Calculations on c-BN with PBEsol yield a volume per atom of 5.9 Å3/atom. In experiments on BN (F-43m), the volume is 5.91 Å³/atom (diffraction). With HSE06, we obtain for AsP2Sc4Te in Cmmm a volume per atom of 20.6 Å3/atom. Calculations on B5N2As3 in R3m with r²SCAN yield an average DOS within approximately ±0.2 eV of the Fermi level of 0.016 states/eV per atom. Calculations on In3N7Sc4 in R3m with GW (G0W0 from r2SCAN) yield a theoretical energy band gap of 1.75 eV. With MACE-MPA-0 (machine-learned potential), we obtain for MgPt2Sn in I4/mmm (remark: doubtful: it relaxed to a cell whose proportions differ from the given one's by over 8%) a c44 of 44.05 GPa, a Poisson's ratio (Hill) of 0.396, a longitudinal sound speed in the polycrystalline material of 3.515 km s⁻¹, a transverse acoustic velocity v_T in polycrystalline form of 1.459 km s⁻¹ and a Θ_D (elastic) of 189.9 K. With DSH, we obtain for CaN2Ti in P4/nmm a theoretical E_g^dir of 2.474 eV. With PET-OMAD-S (machine-learned potential), we obtain for P2PbZn in I-42d a formation enthalpy of 0.05 eV/atom. With PBEsol, we obtain for chalcopyrite BCuS2 (+2% equibiaxial strain in (110)) a lowest optical phonon frequency at Γ (imaginary shown as negative) of 99.90 cm^-1, a mean electronic dielectric constant ε_∞ of 8.656 and a long-wavelength index of refraction (isotropic average) of 2.942. With r²SCAN, we obtain for IrMnMoNi in Pmmm (remark: doubtful) a volume per atom of 13.2 Å3/atom. With MACE-MPA-0 (machine-learned potential), we obtain for LiZrBi in P4/nmm (on the lattice of ScZrBi) (remark: without LO-TO splitting) a highest optical phonon frequency at Γ of 249 cm^-1. Calculations on stannite Cu2HgSnTe4 (+2.25% equibiaxial strain in (001)) with r²SCAN yield a ΔE vs. the undeformed cell of 5.013 meV per atom and a ⟨σ_∥⟩ (tension positive) of 1.149 GPa. Calculations on CLiTl in F-43m with PET-OMat-S+D3(BJ) (machine-learned potential) (remark: without LO-TO splitting) yield a highest optical phonon frequency at Γ of 350 cm^-1. With PBEsol, we obtain for ordered Cs0.5Rb0.5Te in Pmc2_1 a harmonic mean of the directional hole effective masses of 0.568 m0, a Voigt–Reuss–Hill shear modulus of 8.00 GPa, a modulus of elasticity (Hill average) of 20.10 GPa, a maximum phonon frequency at Γ (simulation cell) of 159.7 cm^-1, an energy of mixing ΔE_mix (reference states: CsTe and RbTe, both in space group Pbam) of 6.167 meV per atom and a Poisson's ratio (Hill) of 0.257. With PBEsol, we obtain for AlInTe3 in P2_1/m a harmonic mean of the directional hole effective masses of 0.504 m0, a Voigt–Reuss–Hill shear modulus of 6.77 GPa, a modulus of elasticity (Hill average) of 17.60 GPa, a Poisson's ratio (Hill) of 0.299 and a longitudinal sound speed in the polycrystalline material of 2.159 km s⁻¹. With PBEsol, we obtain for CsKNa2Te2 in P4mm (+1.2% biaxial strain in the (110) plane) a ΔE vs. the undeformed cell of 1.051 meV per atom and a ⟨σ_∥⟩ (tension positive) of 0.371 GPa. Calculations on TiV4W in F-43m with HSE06 yield a volume per atom of 14.1 Å3/atom. Calculations on Hg2CuTi-type CoGaTi2 with LDA yield a net spin moment of 0.49 μ_B/atom. With EAM (force field), we obtain for Ag2Al2Mg in C2/m (+2.4% equibiaxial strain in (001)) (remark: doubtful: it relaxed to a cell whose proportions differ from the given one's by over 8%) a volume per atom of 18.9 Å3/atom. Calculations on orthorhombic BaSi2 in Pnma with r²SCAN yield a formation enthalpy of -0.46 eV/atom. When it is measured, the formation enthalpy is -36.6 kcal/mol (298 K). With LDA, we obtain for TiCuAl in P63/mmc an average DOS within approximately ±0.2 eV of the Fermi level of 0.902 states/eV per atom. With vdW-DF-cx, we obtain for Rh2TiY in P4/mmm a volume per atom of 16.9 Å3/atom. Calculations on Ba4Cu in Pm-3m with r²SCAN yield an average DOS within approximately ±0.2 eV of the Fermi level of 0.975 states/eV per atom, a direction-averaged Drude plasma frequency of 1.899 eV and a direction-averaged resistivity scaling figure of merit (ρ_0λ) of 51.81 10⁻¹⁶ Ω m². Calculations on LaLiMgPd2 in I-4m2 (+1.6% axial strain along [100] at fixed cross-section) with r²SCAN yield a theoretical energy band gap of 0.00 eV. Calculations on AuMn3N in Pm-3m with r²SCAN (remark: not the ground state; without LO-TO splitting) yield a highest optical phonon frequency at Γ of 598 cm^-1. Calculations on MoV6 in R-3 (+3% equibiaxial strain in (0001)) with BEEF-vdW yield a volume per atom of 14.1 Å3/atom. Calculations on PtS6Sn2 in P-3m1 (at the lattice parameters of Sn2PtSe6) with HSE06 yield a theoretical energy band gap of 1.39 eV. With HSE12s, we obtain for Pt2Al in Fm-3m a theoretical energy band gap of 0.00 eV. Calculations on BaCa3Sr2 in P4/mmm with PBEsol yield a volume per atom of 46.9 Å3/atom. Calculations on AlBGa2N4 in P-42m (+1.5% (001) biaxial strain, out-of-plane dimension fixed) with LDA (VWN) yield a theoretical E_g^dir of 2.788 eV. With r²SCAN, we obtain for Hg2InKSe4 in I222 (+3% [100]/[010] shear strain) an ε(0) of 9.3. With SCAN, we obtain for PTa in I4_1md a volume per atom of 15.5 Å3/atom. Calculations on Pb2SSe2Sn2Te in Cm (-0.8% axial strain in the [010] direction) with r²SCAN (remark: doubtful: the cells may differ in a second way, such as a distortion that only some of them made, so their differences needn't come from the stated change; without LO-TO splitting) yield a highest optical phonon frequency at Γ of 178 cm^-1.